Calculated properties

HSE06 run on NpCl3 in P63/m, +1.5% uniaxial strain along [0001], other dimensions held finished: highest spin moment of any atom = 3.950 μ_B
HSE06 run on Cu2CoCrO4 in P-3m1, spins up-up-down finished: highest spin moment of any atom = 2.871 μ_B, relative energy (ferromagnetic start = 0) = -0.001 meV per Cr atom
PBEsol+SOC run on BaRuSbO6 in P312 finished: highest spin moment of any atom = 1.851 μ_B, maximum on-site orbital magnetic moment (absolute value) = 0.038 μ_B
HSE06 run on CuV2O6 in P-1, -1.6% biaxial strain in the (001) plane finished: highest spin moment of any atom = 0.768 μ_B, energy difference ΔE with respect to the unstrained lattice = 2.448 meV/atom, mean in-plane stress σ∥ (positive = tensile) = -1.820 GPa; vs observed: unstrained CuV2O6 (triclinic, P-1): ordered moment 0.7 μB (for Cu, 0 K, powder neutron diffraction with NMR extrapolation)